Simulation summary

Q: What does r²SCAN give for a 2D sheet of ordered GeS0.5Se0.5 (remark: doubtful: it relaxed to a cell whose proportions differ from the given one's by over 8%)?
A: The lowest ω_opt(Γ) (< 0 if imaginary) is 82.66 cm-1.

Q: What does r²SCAN give for TiHfCN [P4/mmm]?
A: The lowest ω_opt(Γ) (< 0 if imaginary) is 219.2 cm-1.

Task: estimate the PET-OMat-S (machine-learned potential) result for LiScCoH5 [P4/nmm] (+1.5% equibiaxial strain in (001)).
Answer: lowest ω_opt(Γ) (< 0 if imaginary) 109.5 cm-1

Task: estimate the GGA-PBE result for TiSiC2 [P3m1].
Answer: lowest ω_opt(Γ) (< 0 if imaginary) 196.9 cm-1

Q: What does PET-OMat-S (machine-learned potential) give for HfCo6Ge3Si3 [P-6m2]?
A: The lowest ω_opt(Γ) (< 0 if imaginary) is -83.49 cm-1.

Q: What does GGA-PBEsol give for InBP2 [P3m1]?
A: The lowest ω_opt(Γ) (< 0 if imaginary) is 69.26 cm-1.

Task: estimate the PET-MAD-S 1.6 (machine-learned potential) result for AgZn [P4/mmm].
Answer: lowest ω_opt(Γ) (< 0 if imaginary) 151.6 cm-1

Q: What does GGA-PBEsol give for 2H-SiC [P63mc] (+2% biaxial strain in the (0001) plane, other dimensions held)?
A: The lowest ω_opt(Γ) (< 0 if imaginary) is 254.1 cm-1 and the ε∞ (isotropic average) is 7.259.
Experimentally, unstrained SiC (P63mc) has an electronic permittivity of 6.84 (along c, long-wavelength limit of Cauchy fit to measured indices).